Computed values

With DFT (PBEsol), we obtain for Ba2ZnO3 [Immm] (-1% uniaxial strain along [100]) an effective mass of electrons of 0.57 m0.

Calculations on LiAg3 [Pm-3m] with DFT (PBEsol) yield a volume per atom of 15.9 Å³ per atom.

With PET-OMat-S (machine-learned potential), we obtain for Hf2NbGe2 [P4/mbm] an elastic stiffness coefficient c44 of 103.0 GPa, a Hill-averaged Poisson ratio of 0.253, a polycrystalline longitudinal elastic wave velocity v_l of 5.005 km s⁻¹, a polycrystalline shear wave velocity of 2.880 km s⁻¹ and a Debye temperature from elastic constants of 361.8 K.

Calculations on MgCd2Sc6Ga3 [C2/m] with r2SCAN meta-GGA yield a Debye temperature from elastic constants of 349.6 K.

Calculations on Lu2InGa2N5 [I4mm] with SOGGA11 yield a strong-absorption onset (α = 10 μm⁻¹) of 2.863 eV, a reflectance R at λ = 589 nm of 27.09 %, a n(589 nm) of 3.144, a k at 589 nm of 0.277, a n(193 nm) of 2.241 and a k at 193 nm of 1.669.

With DFT (PBEsol), we obtain for ordered Ba0.5Ca0.5InBi2 [Imma] an enthalpy of formation of -0.44 eV per atom.

With SevenNet-0 (machine-learned potential), we obtain for HfWO5 [C2/m] (Cm order with 86% unlike pairs) a polycrystalline shear wave velocity of 3.004 km s⁻¹ and a Debye temperature from elastic constants of 412.0 K.

Calculations on Rh3Ni3Cu2Al8 [P4/mmm] with r2SCAN meta-GGA yield a volume per atom of 12.6 Å³ per atom.

With DFT (PBEsol), we obtain for SnGe4C [Cm] (-1.5% uniaxial strain along [001]) a near-Fermi-level density of states (DOS, window half-width ≈ 0.2 eV) of 0.097 states/eV per atom, a strain energy per atom of 1.354 meV per atom and a uniaxial stress (tension positive) of -1.387 GPa.

Calculations on CaMgNiGa2 [P4/mmm] (at 3 GPa) with OFR2 yield a near-Fermi-level density of states (DOS, window half-width ≈ 0.2 eV) of 0.464 states/eV per atom.

Calculations on YWO4 [I41/a] (external pressure of 3 GPa) with PET-OMat-S (machine-learned potential) yield a volume per atom of 12.1 Å³ per atom.

Calculations on ZrPt2Se4Te2 [P3m1] with rev-vdW-DF2 yield a near-Fermi-level density of states (DOS, window half-width ≈ 0.2 eV) of 0.248 states/eV per atom.

With HSE06 hybrid DFT, we obtain for ordered YAgZr0.5Ti0.5S4 [C2/m] a calculated E_gap of 1.14 eV.

With r2SCAN meta-GGA, we obtain for LaNbS4 [I41/a] (using the LaVS4 cell parameters) a nearest-neighbor distance averaged over all atoms of 2.376 Å and a Nb-site bond length averaged over the 4 nearest neighbours of 2.271 Å.

Calculations on A15 niobium-germanium (under biaxial strain of -1.5% in the (111) plane, other dimensions fixed) with DFT (PBEsol) (remark: doubtful: the cells may differ in a second way, such as a distortion that only some of them made, so their differences needn't come from the stated change) yield a near-Fermi-level density of states (DOS, window half-width ≈ 0.2 eV) of 1.288 states/eV per atom, a strain energy per atom of 9.776 meV per atom and an average in-plane stress (tensile positive) of -6.636 GPa.

With r2SCAN meta-GGA, we obtain for Sr2Y2O2S3 [C2/m] (remark: doubtful) a hole effective mass (harmonic mean over directions) of 0.790 m0.

Calculations on In7P3As3Sb [Imm2] (under +3.38% shear between [100] and [001]) with GW (G0W0 from r2SCAN) yield a calculated direct band gap of 0.365 eV.

Calculations on Pb2Cd2SnS5 [I4mm] with HSE06 hybrid DFT yield an enthalpy of formation of -0.50 eV per atom.

Calculations on cubic perovskite BaFeO3 (+2.4% uniaxial deformation along [001]) with r2SCAN meta-GGA yield a magnetic moment of 0.80 μB/atom. Experiment gives unstrained BaFeO3 (cubic perovskite, Pm-3m) a saturation moment per atom of 0.7 μB (powder, in a saturating field, magnetisation).

With MACE-MPA-0 (machine-learned potential), we obtain for Nb5B6 [Cmmm] (-1% biaxial strain in the (001) plane) a volume per atom of 10.8 Å³ per atom.

Calculations on TiNbCo5Al [Pmm2] with MS1 (remark: doubtful: it includes the strain energy of another functional's geometry) yield an enthalpy of formation of -0.32 eV per atom.

With r2SCAN meta-GGA, we obtain for Ba2SrWS6 [C2/m] (remark: doubtful) a hole effective mass (harmonic mean over directions) of 1.683 m0.

Calculations on Pb2H2Cl4 [P21/c] with rev-vdW-DF2 yield an effective mass of electrons of 0.73 m0.

Calculations on Ag4CuIn [F-43m] with MACE-MPA-0 (machine-learned potential) (remark: without LO-TO splitting) yield a top zone-centre optical mode of 245 1/cm.